DFT results

formula	symmetry	case	functional	remark	result	measured
hexagonal AgBa6BiN2	P-6m2, #187	-	DFT (LDA)	doubtful	density of electronic states g(E) within roughly 0.4 eV on either side of the Fermi level 0.560 states/eV per atom	-
Ti4Ge3Si5	C2	neutral Ti vacancy (site 2 of 3), 36-atom cell	DFT (LDA)	-	density of electronic states g(E) within roughly 0.4 eV on either side of the Fermi level 0.424 states/eV per atom	-
orthorhombic C3Nb4	Fmmm, #69	-	DFT-PBEsol	-	density of electronic states g(E) within roughly 0.4 eV on either side of the Fermi level 0.427 states/eV per atom	-
rhombohedral Sb	R-3m, #166	neutral monovacancy (VSb), 32-atom supercell at -2% (0001) epitaxial strain	DFT-PBE	-	density of electronic states g(E) within roughly 0.4 eV on either side of the Fermi level 0.349 states/eV per atom	-
orthorhombic HfO8Ti2W	Cmm2, #35	neutral Hf antisite on the Ti site (HfTi) (site 1 of 2), supercell of 24 atoms	PBE+U	-	density of electronic states g(E) within roughly 0.4 eV on either side of the Fermi level 0.294 states/eV per atom; spin polarisation in the vicinity of the Fermi level 46.19 %; total magnetization of the cell 2.01 μ_B; highest spin moment of any atom 0.728 μ_B	-
trigonal CHfNZr	P3m1, #156	neutral Hf monovacancy (VHf), supercell of 36 atoms	DFT-PBE	-	density of electronic states g(E) within roughly 0.4 eV on either side of the Fermi level 0.313 states/eV per atom	-
trigonal AlAs2B2P	P3m1, #156	neutral Al monovacancy (VAl) (site 2 of 2), supercell of 48 atoms	DFT-PBE	-	density of electronic states g(E) within roughly 0.4 eV on either side of the Fermi level 0.098 states/eV per atom	-
CsBa2	P63/mmc	-	DFT-PBE	-	density of electronic states g(E) within roughly 0.4 eV on either side of the Fermi level 1.502 states/eV per atom	-
tetragonal MoO5V	P4/n, #85	-	DFT (LDA)	-	density of electronic states g(E) within roughly 0.4 eV on either side of the Fermi level 0.246 states/eV per atom; spin polarisation in the vicinity of the Fermi level 21.76 %; highest spin moment of any atom 0.396 μ_B	ordered moment 0.41 μB (for V, 2 K, neutron powder diffraction)
orthorhombic Si2TiZr	Pmc2_1, #26	neutral Ti antisite on the Zr site (TiZr), supercell of 32 atoms	DFT-PBEsol	-	density of electronic states g(E) within roughly 0.4 eV on either side of the Fermi level 0.385 states/eV per atom	-
hexagonal MoNbSe4	P-6m2, #187	As replacing Se (AsSe) (next to 3 Nb), site fraction 1/16	PBE+D3(BJ)	-	density of electronic states g(E) within roughly 0.4 eV on either side of the Fermi level 0.428 states/eV per atom	-
tetragonal FeSe	P4/nmm, #129	Sb replacing Se (SbSe), 12.5% Sb doping	rev-vdW-DF2	doubtful	density of electronic states g(E) within roughly 0.4 eV on either side of the Fermi level 0.924 states/eV per atom	-